Compound	Symmetry	Case	Theory	Remark	Highest phonon wavenumber at q = 0 (without LO–TO splitting) [cm-1]	experiment
GeSi6C	P3m1	+1.5% biaxial strain parallel to (0001)	r²SCAN	without LO-TO splitting	639	-
CaMgGe	P6_3/mmc	-	r²SCAN	without LO-TO splitting	307	-
K2Ba2AsP	P-4m2	-	GGA-PBEsol	without LO-TO splitting	189	-
Hf2RuCu	Fm-3m	-	r²SCAN	without LO-TO splitting	162	-
chalcopyrite MgSiN2	-	under 20 GPa pressure	r²SCAN	without LO-TO splitting	970	MgSiN2 (wurtzite-derived orthorhombic, Pna21) at ambient pressure: highest zone-centre phonon 1026 cm⁻¹ (powder, Raman)
Zr2Co	I4/mcm	-	PET-OMat-S (machine-learned potential)	without LO-TO splitting	197	-
H2Pb2SOI2	Cm	-	vdW-DF2	without LO-TO splitting	3434	-
CsCl-type CsBr	Pm-3m	-	PET-OMAD-S (machine-learned potential)	without LO-TO splitting	67	highest zone-centre phonon 76.39 cm⁻¹ (measured phonon dispersion)
MgCdSe2	R3m	-	r²SCAN	without LO-TO splitting	281	-
Cd2ScBiO6	R3	-	MACE-MPA-0 (machine-learned potential)	without LO-TO splitting	619	-
IrB	P63/mmc	-	rev-vdW-DF2	without LO-TO splitting	625	-
SrNiF6	R-3m	-	DFT-LDA	without LO-TO splitting	654	-
HfZrS2Te2	P3m1	-	r2SCAN+rVV10	without LO-TO splitting	296	-
β-As2Te3	-	+0.8% biaxial strain parallel to (0001)	DFT-LDA	without LO-TO splitting	193	unstrained As2Te3 (R-3m): highest zone-centre phonon 198.3 cm⁻¹ (powder, 295 K, Raman scattering)
Ba4Pt	P2/m	-	r²SCAN	without LO-TO splitting	104	-
LaLuZrGa2	I-4m2	at 4 GPa	r²SCAN	without LO-TO splitting	231	-